- AuTe2Cl [Cmcm], (010) surface, ending in Cl over 2 Te: r2SCAN+rVV10 outer atoms move out from slab middle (Cl) -0.35 Å
- Y3CuSiS7 [P63], Mg on Y's site: r2SCAN with HSE06 band edges (remark: further charges may be stable) zero phonon line (electron capture at charge 0) 2.17 eV, relaxation energy (electron capture at charge 0) 0.35 eV, mean phonon energy (electron capture at charge 0) 27 meV, lower bound on the Huang Rhys factor (electron capture at charge 0) 12.8, classical barrier to nonradiative capture (electron capture at charge 0) 2.37 eV, emission peak if radiative (electron capture at charge 0) 1.82 eV
- Li2In2SiSe6 [Cc, #9], In-on-Si antisite defect: r2SCAN+rVV10 with HSE06 band edges zero phonon line (electron capture at charge 0) 1.81 eV, relaxation energy (electron capture at charge 0) 0.43 eV, mean phonon energy (electron capture at charge 0) 21 meV, lower bound on the Huang Rhys factor (electron capture at charge 0) 20.0, classical barrier to nonradiative capture (electron capture at charge 0) 1.11 eV, emission peak if radiative (electron capture at charge 0) 1.38 eV
- Pr4N2Te3 (0 1 1) [Pnma, #62], terminated by Te over Pr: r2SCAN+rVV10 (remark: 4f levels left out) theoretical gap at face 0.97 eV
- bismuth scandate [Pnma, #62], Bi-site vacancy, 4c position, (x, y, z) = (0.11, 0.25, 0.19), growth chemical potentials minimizing the defect's E_form: r2SCAN with HSE06 band edges (remark: The perfect crystal gains by a distortion that a defect or a carrier set off in another calculation, so it is probably unstable at 0 K, and these numbers are for the undistorted form) formation energy with Fermi level at valence band top (charge +1) 4.18 eV, formation energy with Fermi level at valence band top (charge 0) 4.75 eV, formation energy with Fermi level at valence band top (charge -2) 5.92 eV, formation energy with Fermi level at valence band top (charge -3) 6.92 eV
- cesium nickel chloride (11-20) [P63/mmc, #194], terminated by Cl over CsNiCl: r2SCAN+U+rVV10 moment within spheres of topmost atoms (Ni) 1.67 μB
- Co3Ge2 (10-11) [R-3m, #166], terminated by CoGe over Ge: DFT-r2SCAN tensile surface stress averaged over directions 2.0 N/m
- Pb0.733Zn0.267Te [Fm-3m, #225], configurationally random alloy: r2SCAN+rVV10 (remark: The cell didn't keep the structure that is given, since its atoms moved up to 1.1 Å from their sites, so its values are those of a distorted form) volume 32.6 Å³/atom
- Yb5Pb3 [P63/mcm], dilute Al solute: DFT-r2SCAN (remark: it replaces Pb; with a chemical potential of -0.84 eV for the replaced atom) heat of solution from its element 0.51 eV
- Sc2Fe3Si [P63/mmc, #194], Fe/Si site exchange, charge: 0: DFT-r2SCAN energy to exchange two nearby atoms 1.25 eV
- Ba2(O2)F2 (1 1 0) [C2/m, #12], terminated by BaF over O: DFT-r2SCAN surface energy 0.59 J/m2
- Ca5Si2N6 [C2/m], Si on N's site, site 4i at 0.39 0 0.58: r2SCAN with HSE06 band edges emission width at 300 K (electron capture at charge 0) 0.48 eV
- brownmillerite-type Sr2In2O5: DFT-r2SCAN volume 15.6 Å³/atom [lab value: volume 15.46 Å³/atom (diffraction)]
- La3CS2 (0 0 1) [Fddd, #70], terminated by a half-occupied layer of La2S2 over S, C, 2 La, 2 La, C, S and La2S2: DFT-r2SCAN tensile surface stress averaged over directions 0.5 N/m
- Nb6SbTe (1 1 0) [Pm-3, #200], terminated by a half-occupied layer of SbTe over 2 Nb: DFT-r2SCAN tensile surface stress averaged over directions 2.6 N/m
- In4As3P (0 1 0) [Pmm2, #25], terminated by InAs over InAs and InP, from the bulk band edges: r2SCAN+rVV10 electron affinity 4.76 eV
- ZnS [P3m1], Cl on S's site, site 1a at 0 0 0.34: DFT-HSE06 transition level below conduction band (+1/0) 0.04 eV [lab value: ZnS (phase not stated): defect level below the conduction band 100 meV (for Cl, donor, anion site)]
- Gd0.875Y0.125NbO4 [C2/c, #15], configurationally random alloy: DFT-HSE06 theoretical band gap 5.24 eV
- AgPS [Pnma], (011) surface, ending in Ag over P, from the bulk band edges: DFT-r2SCAN electron affinity 4.81 eV
- chalcopyrite copper gallium telluride, Cu-site Ni: r2SCAN+rVV10 with HSE06 band edges emission width at 300 K (hole capture at charge -1) 0.17 eV
- SrCaZnSb2 [Cmc21], (100) surface, ending in SrCaZnSb2 over SrCaZnSb2: r2SCAN+rVV10 surface energy 0.94 J/m2
- ordered zinc blende InGaAs2, migration of the C interstitial, neutral charge state, unpaired electrons: 2: DFT-r2SCAN (remark: The search reached its limit of time before it had tried every likely hop, so a lower path is likelier than usual; In r2SCAN, with 0 unpaired electrons, a form that isn't compact lies up to 0.2 eV below the one that the barrier counts from; In r2SCAN, at the highest saddle, a mostly filled level lies 0.22 eV above the host's conduction edge, so with that method's gap the defect may not hold this charge there; In HSE06 the form with 0 unpaired electrons is 0.08 eV lower, and its own barrier is 0.68 eV) migration barrier (within the (0 0 1) plane) 0.67 eV
- Sc3N2 (0001) [P-3m1, #164], terminated by Sc over N: DFT-r2SCAN tensile surface stress averaged over directions 0.9 N/m
- Cu2In2SeS3 [C2, #5], Cu-site Cr: DFT-HSE06 transition level above valence band (+1/0) 0.83 eV, transition level below conduction band (+1/0) 0.26 eV
- Be2SnSiAs4 [I-4], (101) surface, ending in As over Be and As, from the bulk band edges: DFT-r2SCAN electron affinity 4.18 eV
- nickel bismuthide (0 0 1) [Cmcm, #63], terminated by NiBi over NiBi: DFT-r2SCAN surface energy 0.78 J/m2
- Zn5SeS4 [I-4m2, #119], S-site F, 4f (0, 0.5, 0.05), growth limit minimizing the defect's ΔHf: r2SCAN with HSE06 band edges formation energy with Fermi level at valence band top (charge +1) -0.49 eV, formation energy with Fermi level at valence band top (charge -1) 4.13 eV
- InCrO4F [C2/m], (11-1) surface, ending in O (out of CrO) over Cr (out of CrO) and 2 O: DFT-r2SCAN filled surface states above valence top 0.40 eV, tensile surface stress averaged over directions 0.5 N/m
- CaFe2O4-type strontium yttrium oxide, Sr-site vacancy: r2SCAN with HSE06 band edges (remark: further charges may be stable) emission width at 300 K (electron capture at charge -1) 0.68 eV
- hexaindium heptasulfide [P21/m, #11]: DFT-r2SCAN volume 23.4 Å³/atom [lab value: volume 22.86 Å³/atom (diffraction)]
- InGa7O12 [P-1], (110) surface, ending in 3 O over InGa3O5: DFT-r2SCAN tensile surface stress averaged over directions 2.4 N/m
- Y3CuGeS7 [P63], Y on Ge's site, in the growth that favours it most: r2SCAN with HSE06 band edges (remark: further charges may be stable) formation energy with Fermi level in mid gap 1.90 eV